## SrCa2NSb (space group P4/mmm)
PET-OMAD-S (machine-learned potential) results
ΘD (elastic): 382.6 K

## CrB-type ScSi
PBEsol results
ΘD (elastic): 584.9 K

## CuAu-type NbIr
LDA results
ΘD (elastic): 373.2 K

## Al2PAs (space group R3m)
PBEsol results
ΘD (elastic): 442.4 K
orientationally averaged effective hole mass (harmonic average): 0.305 m_e

## PbTiO3 (space group P4mm, tetragonal)
PBEsol results
ΘD (elastic): 347.5 K
observed: Debye temperature = 337 K (polycrystal, calorimetric, specific heat)

## hcp Hf (space group P63/mmc), at 1.5 GPa
PBEsol results
ΘD (elastic): 241.5 K
observed: Hf (P63/mmc) at ambient pressure: Debye temperature = 252 K (low-temperature value)

## TaPt2Al (space group P4/mmm, tetragonal)
r²SCAN results
ΘD (elastic): 264.8 K

## AlGaF6 (space group R-3)
PBEsol results
ΘD (elastic): 533.9 K

## Cs2ICl (space group P4/mmm)
PBEsol results
ΘD (elastic): 135.9 K

## WVN2 (space group P-6m2, hexagonal)
r²SCAN results
ΘD (elastic): 709.7 K

## TiMo2 (space group I4/mmm, tetragonal)
PBE results
ΘD (elastic): 425.9 K

## TiTaCN (space group P4/mmm, tetragonal)
PBEsol results
ΘD (elastic): 685.3 K

## Li2ZrN2 (space group P-3m1, trigonal)
PBEsol results
ΘD (elastic): 790.3 K

## wurtzite InN (space group P63mc), +1.2% biaxial strain in the (0001) plane
PBEsol results
ΘD (elastic): 375.8 K
observed: unstrained InN (wurtzite, P63mc): Debye temperature = 660 K (calorimetric, calorimetry)

## GaAl2PAs2 (space group Cm)
PET-OMAD-S (machine-learned potential) results
ΘD (elastic): 371.4 K

## GaAl3N4 (space group I-42m)
PBEsol results
ΘD (elastic): 806.7 K